Co-In compound CoIn6 (space group P4/mmm), +2% axial strain in the [100] direction by AM05 -> computed band gap 0.0 eV
Pd-Ag-Sn compound Pd15AgSn4 (space group P4/mmm) by HISS -> computed band gap 0.0 eV
Sn2Zn2TeSSe2 (space group P3m1), at a pressure of 2 GPa by HSE06 -> computed band gap 0.2 eV
NbCr3CN3 (space group P3m1) by HSE06 -> computed band gap 0.0 eV
SrCaP4 (strontium calcium phosphide) (space group C2) by HSE12 -> computed band gap 0.0 eV
Ba2ZnS3 (barium zinc sulfide) (space group Pnma), +1.6% biaxial strain parallel to (001), zero out-of-plane strain by HISS -> computed band gap 3.3 eV [measured: unstrained Ba2ZnS3 (Pnma): band gap 3.18 eV (powder, optical absorption spectrum)]
Rb2NbBr2I4 (space group C2/m) by PBEsol -> computed band gap 0.0 eV
TiNbGe2Si2 (space group C2), -2.4% uniaxial deformation along [010], cell otherwise fixed by PBEsol -> computed band gap 0.0 eV
SrB6 (space group Pm-3m) by HSE06 -> computed band gap 0.4 eV [measured: band gap 1.15 eV (cubic hexaboride, single crystal, ARPES)]
Sn5S2Se8 (space group C2/m) by HSE06 -> computed band gap 1.4 eV [measured: SnS0.4Se1.6 (alloy, P-3m1): optical gap 1.41 eV (300 K, piezoreflectance)]
K2NiF4-type calcium orthogermanate, biaxially strained by +1.5% in the (001) plane by B1WC -> computed band gap 4.6 eV
Rb2InBiCl6 (rubidium indium bismuth chloride) (space group Fm-3m) by HSE06 -> computed band gap 1.8 eV